Computed values

When ordered Ge0.5Si0.5O2 (#46) (at a pressure of 3 GPa) is calculated with GGA-PBEsol, the me* is 0.69 m_e. We ran RPBE on Ge3TiO8 (#65) (remark: doubtful: the gap is so narrow that the bands may be inverted) and found that its hole conductivity effective mass (directional harmonic mean) is 1.306 m_e. We ran SevenNet-l3i5 (machine-learned potential) on Fe2Pd (#194) and found that its heat of formation is 0.06 eV/atom. When hexagonal rhenium diboride is calculated with MACE-MPA-0 (machine-learned potential), the heat of formation is -0.44 eV/atom. We ran GGA-PBEsol on a sheet of ordered Sn0.5Ge0.5STe0.25Se0.75 (under an in-plane biaxial strain of +0.8%) and found that its mean nearest-neighbour (NN) spacing is 2.538 Å, its thickness excluding van der Waals radii is 3.308 Å and its distance from Ge to its farthest first-shell neighbor is 2.737 Å. When InAg2Au (#187) is calculated with r²SCAN, the volume per atom is 18.8 Å^3/atom. We ran PET-OMat-S (machine-learned potential) on Bi2PbTe4 (#119) (remark: without LO-TO splitting) and found that its highest optical phonon frequency at Γ is 109 cm⁻¹. We ran SevenNet-l3i5+D3(BJ) (machine-learned potential) on AgLi3Br4 (#166) and found that its B0 is 34 GPa. We ran mBJ on Zn4SSeTe2 (P3m1) and found that its computed band gap Eg is 1.78 eV. When ordered Sc0.75Al0.25N (#187) is calculated with GGA-PBEsol, the computed band gap Eg is 0.89 eV. When GeSi5 (#44) (at a pressure of 2 GPa) is calculated with DFT-LDA, the computed band gap Eg is 0.46 eV. We ran r²SCAN on Tl3SbS3 (#160) and found that its hole conductivity effective mass (directional harmonic mean) is 0.383 m_e. In the lab, it shows a hole mass of 0.88 m_e (heavy holes, 10 K, from exciton line shapes in wavelength-modulated reflection).